Computed values

| crystal | space group | case | method | remark | result | expt. |
|---|---|---|---|---|---|---|
| La2AlSn | Amm2 | - | DFT (r2SCAN) | - | volume per atom 31.1 Å³ per atom | - |
| Ga12Ru3Fe | #38 | - | DFT (PBEsol) | doubtful: the gap is so narrow that the bands may be inverted | CBM effective mass 0.76 m_0 | - |
| V2HfC2 | #71 | - | hybrid DFT (HSE06) | - | B0 220 GPa | - |
| Al3GaAs3Sb | #8 | - | PBEsol+D3 | doubtful: it includes the strain energy of another functional's geometry | ΔEf -0.31 eV per atom | - |
| CuZn2Fe | #123 | - | PET-OMat-S (machine-learned potential) | - | second-order elastic constant C44 70.61 GPa; Voigt-Reuss-Hill Poisson ratio ν_VRH 0.337; vL (polycrystal) 4.572 km/s; shear sound speed (polycrystalline) 2.268 km/s; ΘD (elastic) 324.3 K | - |
| ZnCa3 | #221 | - | DFT (PBEsol) | - | electronic density of states near the Fermi level (within about 0.2 eV) 1.284 states/eV per atom | - |
| Nb2WRuC4 | P3m1 | - | DFT (PBEsol) | - | B0 329 GPa | - |
| AuAg2Zr | #139 | - | MACE-MPA-0 (machine-learned potential) | - | lowest zone-center optical phonon frequency (negative if imaginary) 95.70 cm-1 | - |
| CoFeTiSi | #216 | at the lattice parameters of CrFeCoSi | BEEF-vdW | - | electronic density of states near the Fermi level (within about 0.2 eV) 0.481 states/eV per atom; avg. Fermi velocity vF 2.235 10⁵ m/s; spin polarisation in the vicinity of the Fermi level 98.76 %; largest local magnetic moment (spin contribution) 0.588 Bohr magnetons | - |
| Co3Mn | #221 | - | DFT-LDA | - | volume per atom 9.8 Å³ per atom | - |
| ZnCdMg2O4 | #111 | - | MGGAC | - | hole effective mass mh* harmonically averaged over directions 0.927 m_0 | - |
| B1 zinc oxide | - | uniaxial strain ∥ [001]: +1% | r²SCAN50 | - | calculated bandgap energy 6.58 eV | unstrained ZnO (hexagonal): band gap = 3.2 eV (300 K, direct) |
| TlPN2 | #227 | - | GAM | - | volume per atom 13.4 Å³ per atom | - |
| CuAl | #63 | - | DFT (PBEsol) | - | intrinsic resistivity at 300 K 5.3 μΩ cm | CuAl (body-centered orthorhombic): resistivity = 11.4 μΩ cm |
| NbTaC2 | #59 | - | DFT (r2SCAN) | - | ΔEf -0.72 eV per atom | - |
| CaRbCsF4 | #107 | - | PET-MAD-S 1.6 (machine-learned potential) | - | ΔEf -3.51 eV per atom | - |
| Sc2GeSe4 | #227 | - | DFT (PBEsol) | - | calculated bandgap energy 0.57 eV | - |
| Li10N3Br | #187 | -1% biaxial strain parallel to (0001) | DSH | - | calculated bandgap energy 3.20 eV | - |
| NaYO2 | P63/mmc | +2% uniaxial strain along [11-20] | DFT (PBEsol) | - | lowest zone-center optical phonon frequency (negative if imaginary) 30.89 cm-1; average ε∞ 3.631; n_avg (long-wavelength limit, mean over directions) 1.905 | - |
| BiK2CsF6 | #146 | - | r²SCAN+rVV10 | - | volume per atom 20.9 Å³ per atom | - |
| AlMg4 | #71 | - | DFT (PBEsol) | - | volume per atom 21.1 Å³ per atom | - |
| chalcopyrite CdGeP2 | I-42d | - | MS2 | - | calculated bandgap energy 1.35 eV | band gap = 1.8 eV |
| LN-type zinc metastannate | - | uniaxial strain ∥ [0001]: +0.75% | rigid-ion Morse (force field) | - | total energy per atom referenced to zero strain 0.475 meV atom⁻¹; stress along the uniaxial loading direction (positive for tension) 1.834 GPa | - |
| calcium pyroantimonate | #12 | - | DFT (r2SCAN) | - | lowest zone-center optical phonon frequency (negative if imaginary) 84.52 cm-1 | - |
| K2TaBiO6 | Fm-3m | - | MACE-MPA-0 (machine-learned potential) | - | lowest zone-center optical phonon frequency (negative if imaginary) 88.92 cm-1 | - |
| Be2STe | #122 | - | DFT (r2SCAN) | - | lowest zone-center optical phonon frequency (negative if imaginary) 126.9 cm-1; average ε∞ 6.172; n_avg (long-wavelength limit, mean over directions) 2.484; birefringence Δn (ne − no) 0.007 | - |
| AgPd2W | #123 | +1.5% biaxial strain parallel to (001), zero out-of-plane strain | DFT (PBEsol) | - | lowest zone-center optical phonon frequency (negative if imaginary) 88.58 cm-1 | - |
| MnCu2SiSe2Te2 | #42 | - | revTPSS | doubtful: it includes the strain energy of another functional's geometry | ΔEf -0.12 eV per atom | - |
| ScSrBa2 | #99 | - | optB88-vdW | - | volume per atom 46.9 Å³ per atom | - |
| β-Sn | I41/amd | +1% biaxial strain in the (110) plane | PBEsol+D3(BJ) | - | volume per atom 26.1 Å³ per atom | unstrained Sn (I41/amd): volume = 27.06 Å³/atom (298 K, diffraction) |
| In2Al2AsBi3 | #156 | at the lattice parameters of In2Al2AsSb3 | LC-ωPBE | - | calculated bandgap energy 4.02 eV | - |
| FeCoS2 | P-4m2 | on the lattice of MnCoS2 | DFT-LDA | - | electronic density of states near the Fermi level (within about 0.2 eV) 0.465 states/eV per atom; avg. Fermi velocity vF 3.555 10⁵ m/s | - |